Computed values

Experiment gives unstrained In2O3 (R-3c) a volume of 12.61 Å³/atom (diffraction). According to GGA-PBE, Rh2O3(II)-type In2O3 (-0.5% biaxial strain in the (100) plane) has an atomic volume of 12.8 Å^3/atom.